## trigonal RuSiO$_6$ in P$\bar{3}$
r2SCAN+U+rVV10 results
magnetization M: 0.00 μB per atom

## monoclinic ZrNbAl in Cm, NM calculation
r2SCAN results
theoretical density: 6.22 g/cc
energy of cohesion: 5.60 eV per atom
density of states at the Fermi level: 0.711 per eV per atom

## triclinic Na$_{12}$Mg$_2$W$_3$O$_{17}$ in P$\bar{1}$, (011) surface
r2SCAN+rVV10 results
surface energy: 0.82 J/m^2

## monoclinic Mo$_5$O$_{14}$ in P2/m
r2SCAN+U results
maximum local magnetic moment: 1.21 μB
μ_0M_s: 0.00 T
lowest energy among non-FM spin configurations, referenced to FM: -32 meV per magnetic atom

## ThRe3O3 in Cmme
r2SCAN results
theoretical density: 14.32 g/cc
E$_{hull}$ (compound itself excluded from the hull): 232 meV atom⁻¹
energy of cohesion: 7.22 eV per atom
density of states at the Fermi level: 0.45 per eV per atom

## Co2FeGa in Fm-3m
PBEsol results
shear modulus G: 97 GPa
E-modulus: 254 GPa

## tetragonal NiBe$_2$ in I4/mmm
r2SCAN results
formation enthalpy: -0.32 eV per atom

## tetragonal AmCo$_2$ in I4$_1$/amd
r2SCAN results
remark: the magnetic order is undecided
magnetization M: 1.36 μB per atom

## monoclinic CuCoSe$_2$ in Cm
r2SCAN results
maximum local magnetic moment: 2.15 μB
μ_0M_s: 0.00 T
absolute DOS spin polarization at E$_F$: 0.00 %

## monoclinic BiSb in C2/m
r2SCAN+rVV10 results
magnetization M: 0.00 μB per atom

## orthorhombic Cu$_2$ZnFeAl$_3$Te$_8$ in Cmm2
r2SCAN+rVV10 results
magnetization M: 0.00 μB per atom

## trigonal K$_2$La$_4$Al$_3$Ta$_2$WO$_{18}$ in P$\bar{3}$
HSE06 results
magnetization M: 0.00 μB per atom

## Mn2N3 in Pbca
r2SCAN results
computed band gap: 0.00 eV

## FeRhAl2 in P4/mmm
r2SCAN results
maximum local magnetic moment: 2.08 μB
μ_0M_s: 0.00 T
absolute DOS spin polarization at E$_F$: 0.00 %
lowest energy among non-FM spin configurations, referenced to FM: -5 meV per magnetic atom

## triclinic (NO$_2$)Zr$_4$(NO$_3$)(PO$_4$)(SO$_4$)F$_{11}$ in P1
HSEsol results
formation enthalpy: -2.57 eV per atom

## orthorhombic Ni$_2$Ga$_2$O$_5$ in Pmma
r2SCAN+U results
formation enthalpy: -1.76 eV per atom

## NaCl-type CdS
r2SCAN results
V/N: 20.3 Å³/atom
lab value: CdS (F-43m): volume 24.81 Å³/atom (diffraction)

## Cr2Th3N6 in I4/mmm
r2SCAN results
shear modulus G: 125 GPa
E-modulus: 313 GPa

## triclinic Mg$_2$Pd$_3$F$_{15}$ in P$\bar{1}$
r2SCAN results
V/N: 12.2 Å³/atom

## NaAlH4 in I41/a, (101) surface
r2SCAN results
surface energy: 0.24 J/m^2

## trigonal LaIr$_2$O$_6$ in P$\bar{3}$1m
r2SCAN results
magnetization M: 0.00 μB per atom

## monoclinic MoF$_5$ in C2/m
r2SCAN+U+rVV10 results
maximum local magnetic moment: 0.50 μB
μ_0M_s: 0.00 T
lowest energy among non-FM spin configurations, referenced to FM: -19 meV per magnetic atom

## monoclinic Tl$_2$Ba$_2$GeSe$_5$ in P2$_1$
r2SCAN results
computed direct gap E$_g$^dir: 1.72 eV

## orthorhombic FeNiSi in Pnma
PBEsol results
V/N: 10.5 Å³/atom

## Pb2HfReO6 in C2/m, (20-1) surface
r2SCAN results
surface energy: 1.04 J/m^2

## LaBiPdS5 in Pmc21
r2SCAN+rVV10 results
theoretical density: 6.08 g/cc
E$_{hull}$ (compound itself excluded from the hull): 89 meV atom⁻¹
energy of cohesion: 4.32 eV per atom

## orthorhombic CaMoO$_3$ in Pbcm
constrained RPA (on r2SCAN's bands without spin) results
intra-atomic exchange parameter J$_{cRPA}$ for the frontier d states: 0.30 eV
ratio of the intersite electron-transfer energy cost to the hopping-induced orbital broadening: 0.80
frontier d-band interaction-to-bandwidth ratio U/W (cRPA): 0.97
on-site Coulomb repulsion U in the frontier d bands from constrained RPA: 3.1 eV

## monoclinic Sr$_2$Bi$_3$RuO$_{12}$ in C2/m
r2SCAN results
magnetization M: 0.00 μB per atom

## monoclinic K$_3$AlTa$_4$Si$_2$O$_{17}$ in C2/m, compare: mixture
BEEF-vdW against the same mixture relaxed again results
ΔE vs. competing-phase mixture (BEEF-vdW): 110 meV atom⁻¹

## orthorhombic YZn$_2$MoO$_6$ in Pca2$_1$
r2SCAN results
remark: the magnetic order is undecided
magnetization M: 0.05 μB per atom

## monoclinic Ge$_3$O$_5$ in P2$_1$/c
r2SCAN results
theoretical density: 5.84 g/cc
E$_{hull}$ (compound itself excluded from the hull): 61 meV atom⁻¹
energy of cohesion: 4.87 eV per atom
density of states at the Fermi level: 0.03 per eV per atom

## tetragonal MgC$_2$ in P4$_2$/mnm
r2SCAN results
compression modulus: 83 GPa